ZrAgTeSe [R3m, No. 160], P = 6 GPa
functional: PET-OMAD-S (machine-learned potential)
volume per atom: 21 Å³ per atom

Ga5P2As2Sb [Cm], -4.5% biaxial strain in the (001) plane
functional: MACE-MPA-0 (machine-learned potential)
volume per atom: 22 Å³ per atom

stannite Cu$_2$ZnSnSe$_4$, -1.2% (001) biaxial strain
functional: PET-OMat-S+D3(BJ) (machine-learned potential)
volume per atom: 23 Å³ per atom
observed: unstrained Cu2ZnSnSe4 (I-42m): volume = 22.93 Å³/atom (diffraction)

ZnS [P3m1, No. 156]
functional: LDA
volume per atom: 23 Å³ per atom
observed: ZnS (8-layer polytype, P63mc): volume = 19.71 Å³/atom (diffraction)